First-principles data

1. In2GaP2As in I-4m2, +1.5% biaxial strain in the (001) plane: DFT-LDA volume 24.5 Å³ per atom
2. ZrGeO4 (zirconium germanate) in C2221: GGA-PBEsol volume 25.6 Å³ per atom [lab value: ZrGeO4 (I41/a): volume 10.41 Å³/atom (diffraction)]
3. Rh10SnPb in C2/m, -2% uniaxial strain along [100]: r²SCAN volume 14.8 Å³ per atom
4. Ti2AlN in C2/m: SevenNet-0 (machine-learned potential) volume 13.3 Å³ per atom
5. ordered RuRh2In2.5Ga0.5 in I4mm, +1% uniaxial strain along [110]: r²SCAN volume 16.0 Å³ per atom
6. ordered Sn0.25Ge0.75Se0.25Te0.75 in Pm, -0.5% biaxial strain in the (001) plane: r2SCAN+rVV10+SOC volume 28.1 Å³ per atom
7. Na3TaS4 in P-43m: DFT-LDA volume 38.0 Å³ per atom
8. MgBeZn2S4 in P3m1: r²SCAN volume 19.1 Å³ per atom
9. MgLaCu2 in Fm-3m, +1.2% biaxial strain in the (111) plane: GGA-PBEsol volume 19.8 Å³ per atom
10. SrAu4Sb in F-43m: AM05 volume 20.9 Å³ per atom
11. Cs2NaAlCl6 in Fm-3m: GGA-PBEsol volume 26.6 Å³ per atom
12. CS14 in R-3m: HSE06+D3 volume 27.9 Å³ per atom [lab value: volume 25.30 Å³/atom (diffraction)]
13. zinc-blende SiGe in F-43m, +1.5% uniaxial strain along [110]: PET-OMat-S (machine-learned potential) volume 22.1 Å³ per atom
14. GaBAs2 in P3m1, -1.2% biaxial strain in the (0001) plane: SCAN volume 17.6 Å³ per atom
15. FeIr7 in Fm-3m, at 5 GPa: BEEF-vdW (remark: not the ground state) volume 14.2 Å³ per atom
16. ordered Mg0.5Zn0.5Te in I-42d, +1% biaxial strain in the (110) plane: HSE volume 31.7 Å³ per atom